* SrNbO3 (Pm-3m), cell parameters taken from SrTiO3: GGA-PBE electronic density of states near the Fermi level (within about 0.2 eV) 0.217 states/eV per atom
* ordered Ba0.5Sr0.5TiO3 (P4/mmm), +1.5% uniaxial deformation along [001]: PET-OMAD-S (machine-learned potential) (remark: without LO-TO splitting) maximum zone-center phonon frequency (no LO-TO splitting) 659 1/cm
* PtHg2 (Fm-3m): GGA-PBE average volume per atom 23 Å³/atom [experiment: PtHg2 (P4/mmm): volume = 21.33 Å³/atom (diffraction)]
* BaPbSn2S6 (P4/mmm): GGA-PBEsol calculated energy band gap 0.0 eV